DFT results

Ba2ZnSi2O7 [C2/c, #15], substitutional Rb impurity at the Ba site (Rb_{Ba}), 12.5% Rb doping
functional: PBEsol0
remark: doubtful: the cell isn't fully relaxed
calculated largest eigenvalue gap in the neighborhood of the Fermi level: 4.755 eV
calculated HOMO-LUMO energy gap ΔE_HL: 1.779 eV
total spin magnetic moment of the cell: 1 Bohr magnetons
largest atomic spin magnetic moment: 0.474 Bohr magnetons

YCo2In [Pmma], (001) surface, 21.2 Å film
functional: GGA-PBEsol
electron work function: 3.99 eV

CaNiRuGe2 [I-4m2], neutral Ni-on-Ge antisite, 25-atom cell
functional: HSE06 hybrid DFT
DOS near E_F (about ±0.4 eV): 0.375 states/eV per atom

CaY2ZrP4 [P2/m, #10], neutral Y vacancy (V_{Y}) (site 2 of 2), 32-atom supercell
functional: r²SCAN+D3(BJ)
DOS near E_F (about ±0.4 eV): 0.356 states/eV per atom

Ta2W4GaB7 [C2]
functional: r2SCAN meta-GGA
remark: doubtful: the cell and its end members may not have kept one structure
energy relative to the composition-weighted average of TaW2B4 and TaW2Ga4 in their Immm forms: 197.6 meV/atom

Ca4Au5In [P4/mmm], neutral In vacancy, 40-atom cell, from the pure elements
functional: vdW-DF
remark: doubtful: it includes the strain energy of another functional's geometry
defect formation enthalpy ΔH_f: 0.41 eV

IrIn6 [P4/mmm, #123], substitutional Mg impurity at the In site (Mg_{In}) (site 1 of 3), 1/24 substitution
functional: r2SCAN meta-GGA
substitutional energy: -0.35 eV

La2PtPdAsP [Cm]
functional: MACE-MPA-0 (machine-learned potential)
volume per atom: 22.1 Å³/atom

V2Sn2S5Se3 [Pm, #6], substitutional As impurity at the Se site (As_{Se}) (site 2 of 3), 1/6 substitution
functional: rVV10
remark: doubtful: the cells may differ in a second way, such as a distortion that only some of them made, so their differences needn't come from the stated change
DOS near E_F (about ±0.4 eV): 0.485 states/eV per atom
spin polarization around the Fermi energy: 40.37 %

SrCuO2 [Cmcm]
functional: r2SCAN meta-GGA
DOS near E_F (about ±0.4 eV): 0.176 states/eV per atom

Y5NiPb3 [P63/mcm, #193], neutral Pb-on-Y antisite defect (Pb_{Y}) (8-fold site), 36-atom cell, chemical potentials of the pure elements
functional: BLYP
remark: doubtful: it includes the strain energy of another functional's geometry
defect formation enthalpy ΔH_f: 1.32 eV

FeIr2Pd [R3m, #160]
functional: HISS
net magnetic moment μ: 1.33 μB/atom

Ta2NbN3 [P63/mmc, #194], substitutional Pb impurity at the Ta site (Pb_{Ta}), 1/16 substitution
functional: HSE06 hybrid DFT
DOS near E_F (about ±0.4 eV): 0.193 states/eV per atom

LaIrCoSi2 [I-4m2, #119], neutral Si vacancy (V_{Si}), 25-atom cell, chemical potentials of the pure elements
functional: r²SCAN+rVV10
defect formation enthalpy ΔH_f: 3.54 eV

MnCo2Al [Fm-3m], Fe substituting for Al, 1 in 8
functional: r2SCAN meta-GGA
lattice parameter along the a axis: 5.662 Å
average distance from the dopant site to its 8 nearest neighbors: 2.414 Å
lattice volume change on a per-atom basis: 0.036 %

Co7Al11Ge [P1, #1], intermediate pair configuration
functional: HSE06 hybrid DFT
remark: doubtful: it includes the strain energy of another functional's geometry
pair binding energy (negative = bound): 0.332 eV

ordered WSe0.5Te1.5, 2D form
functional: GGA-PBEsol
remark: doubtful
electron affinity (EA): 3.69 eV

Mg6YAg4 [P-6m2, #187], neutral Ag vacancy (V_{Ag}) (9-fold site), 33-atom cell, chemical potentials of the pure elements
functional: PET-MAD-S 1.6 (machine-learned potential)
defect formation enthalpy ΔH_f: 0.66 eV

Mg2Mo3O8 [P63mc, #186], substitutional Mn impurity at the Mo site (Mn_{Mo}), 1/6 substitution
functional: r2SCAN meta-GGA
remark: doubtful: a label or description may not fit the structure that was computed
calculated largest eigenvalue gap in the neighborhood of the Fermi level: 0.789 eV
calculated HOMO-LUMO energy gap ΔE_HL: 0.789 eV

Ti3Pt2NiSi3 [P3m1]
functional: MS-PBEl
calculated E_g (direct): 1.337 eV

V3C [Cmcm, #63]
functional: PET-MAD-S 1.6 (machine-learned potential)
min. optical phonon freq. at Γ (imag. as negative): 174.5 1/cm

Mg3La3Au2In [P-62m, #189], (10-10)-oriented surface, thickness t = 19.6 Å
functional: MS-B86bl
electron work function: 2.64 eV

Cs2GeF2BrCl3 [Fmm2, #42]
functional: DD-RSH-CAM
calculated E_gap: 6.58 eV

α-tellurium(IV) oxide [P41212, #92], substitutional Fe impurity at the Te site (Fe_{Te}), 1/16 substitution
functional: r²SCAN+rVV10
calculated largest eigenvalue gap in the neighborhood of the Fermi level: 0.886 eV
calculated HOMO-LUMO energy gap ΔE_HL: 0.886 eV
experimental value: undoped TeO2 (P41212): band gap = 3.58 eV (powder, 295 K, diffuse reflectance)

Tl2Fe3S4 [C2/m, #12], neutral Fe vacancy (V_{Fe}) (site 1 of 2), 36-atom cell, chemical potentials of the pure elements
functional: HSE06 hybrid DFT
remark: doubtful: it includes the strain energy of another functional's geometry
defect formation enthalpy ΔH_f: -20.49 eV

Hf2FeCo3Ni3 [P1, #1]
functional: GGA-PBEsol
net magnetic moment μ: 0.53 μB/atom

LaY5Sn3N2 [Imm2, #44]
functional: r2SCAN meta-GGA
volume per atom: 25.8 Å³/atom

CdInGaGeN4 [I-4, #82]
functional: HSEsol
CBM effective mass: 0.16 m0

K3CoN6O12 [Fm-3], neutral H interstitial, 44-atom cell
functional: r2SCAN meta-GGA
largest displacement of a host atom: 0.485 Å

CaLa2Bi9 [P4/mmm, #123], neutral H interstitial (H_{i}), 24-atom supercell
functional: r²SCAN+rVV10
DOS near E_F (about ±0.4 eV): 0.506 states/eV per atom

Nb2WMoSi8 [Cmm2], neutral H interstitial, 36-atom cell
functional: BEEF-vdW
DOS near E_F (about ±0.4 eV): 0.255 states/eV per atom

Ta2NbIn2S6 [C2, #5], neutral native S interstitial (S_{i}), 33-atom supercell
functional: GGA-PBEsol
largest displacement of a host atom: 0.720 Å